Simulation summary

Task: estimate the r2SCAN+rVV10 result for Sr2Nb5O9 (space group P4/mmm).
Answer: volume 13 Å³ per atom
Measurements on Sr2Nb5O9 (P4/mmm) find a volume of 12.91 Å³/atom (293 K, diffraction).

Q: What does r2SCAN+D4 give for Zn2TeI3 (space group P21/c)?
A: The formation energy is -0.6 eV per atom.

Task: estimate the the study of a defect (r2SCAN, against HSE06's band edges) result for an interstitial Zn atom (Zn_i) in La2O2(O2) (space group C2/m, no. 12).
Answer: defect's formation energy in mid-gap, under the growth that favours it 1.84 eV and interstitial's formation energy in mid-gap, from its element -1.00 eV

Task: estimate the r2SCAN meta-GGA result for Zr3WN6 (zirconium tungsten nitride) (space group Ia-3, no. 206).
Answer: shear modulus 121 GPa and Young's modulus 309 GPa

Task: estimate the r2SCAN meta-GGA result for Nd5Ir2O12 (neodymium iridium oxide) (space group C2/m, no. 12).
Answer: bulk modulus 153 GPa

Task: estimate the r2SCAN meta-GGA result for a neutral vacant O site (Va_O) in TiVO3 (titanium vanadium oxide) (space group R-3, no. 148) (oxygen-rich environment).
Answer: formation energy 6.2 eV

Task: estimate the r2SCAN meta-GGA result for a (211)-oriented intermetallic Sr2Ag2Al surface (space group Immm, no. 71).
Answer: work function 3.0 eV

Q: What does r2SCAN, against HSE06's band edges give for an interstitial Li atom (Li_i) in CaMgTi2O6 (calcium magnesium titanium oxide) (space group R3, no. 146)?
A: The defect's donor level, below the conduction-band bottom is 0.92 eV and the defect's deepest level, from the nearer band edge is 0.92 eV.